DFT-PBEsol predicts that tetragonal Ba2RuNbO6 (P4/mmm, no. 123) has a net magnetization of 0.1 Bohr magnetons per atom.
optB88-vdW gives hexagonal YVSe4 (P-6m2, no. 187) (in the BiVSe4 lattice) a net magnetization of 0.2 Bohr magnetons per atom.
DFT-PBE predicts that tetragonal Sn2FeTaO6 (P4/mmm, no. 123) has a net magnetization of 0.3 Bohr magnetons per atom.
DFT-r2SCAN gives rhombohedral PdFe (R-3m, no. 166) (remark: not the ground state) a net magnetization of 0.0 Bohr magnetons per atom. When Fe0.5Pd0.5 (alloy, Fm-3m) is measured, the saturation moment per atom is 1.604 μB.
BLYP gives CrHg6 (Fm-3m) a net magnetization of 0.5 Bohr magnetons per atom.
DFT-PBE gives Ba2MnS3 (P-6) a net magnetization of 0.8 Bohr magnetons per atom.
DFT-PBEsol gives orthorhombic MnS (manganese(II) sulfide) (Cmc21, no. 36) (-1% strain applied along the [001] axis) a net magnetization of 0.0 Bohr magnetons per atom.
DFT-PBE gives CaMnF2I2 (R-3m) (on the lattice of CaHgF2I2) a net magnetization of 0.8 Bohr magnetons per atom.
DFT-PBE predicts that RuAg2 (Fm-3m) (on the lattice of RuCu2) has a net magnetization of 0.6 Bohr magnetons per atom.
DFT-r2SCAN gives orthorhombic Mg2CrP2O9 (Iba2, no. 45) a net magnetization of 0.1 Bohr magnetons per atom.
DFT (LDA) predicts that ZrFe6Ge6 (P6/mmm) (spins ferromagnetic) has a net magnetization of 0.8 Bohr magnetons per atom.
PBE+U gives tetragonal EuNi4P2 (P42/mnm, no. 136) a net magnetization of 1.0 Bohr magnetons per atom.
DFT-PBEsol predicts that monoclinic CoRu2NiSi4 (Pm, no. 6) has a net magnetization of 0.0 Bohr magnetons per atom.
r2SCAN+D3(BJ) gives copper aluminate spinel a net magnetization of 0.1 Bohr magnetons per atom.
DFT-PBE gives NbMoO5 (Amm2) a net magnetization of 0.1 Bohr magnetons per atom.
DFT-PBEsol predicts that orthorhombic Ag2NiGeO4 (Pmm2, no. 25) (ε_biax = -1% in the (001) plane) has a net magnetization of 0.1 Bohr magnetons per atom.
DFT-PBE gives tetragonal FePt2Ni9 (P4/mmm, no. 123) (+1% strain applied along the [001] axis) a net magnetization of 0.8 Bohr magnetons per atom.
DFT (LDA) gives hexagonal SbVSe4 (P-6m2, no. 187) (-0.5% strain applied along the [11-20] axis) a net magnetization of 0.1 Bohr magnetons per atom.
revPBE predicts that hexagonal MnRuAs (P-62m, no. 189) has a net magnetization of 1.3 Bohr magnetons per atom. Experiment gives MnRuAs (P-62m) a saturation moment per atom of 1.3 μB (Fe2P type).
revPBE gives Sr2CoMnO5 (P4/mmm) (+1.2% uniaxial strain along [001]) a net magnetization of 0.7 Bohr magnetons per atom.
PBE+U gives tetragonal GdGaSn2 (I-42d, no. 122) a net magnetization of 0.0 Bohr magnetons per atom.
PBE+U predicts that BaSrCoNiO5 (Pmmm) (at 2 GPa) (remark: doubtful: the run may have ended in a false, metastable or unconverged electronic or spin state) has a net magnetization of 0.6 Bohr magnetons per atom.
DFT-PBE predicts that Mn3AlSi (Pm-3m) (at 10 GPa) has a net magnetization of 1.5 Bohr magnetons per atom.
DFT-PBEsol predicts that tetragonal Y4MnFe3Si4 (P-4m2, no. 115) has a net magnetization of 0.2 Bohr magnetons per atom.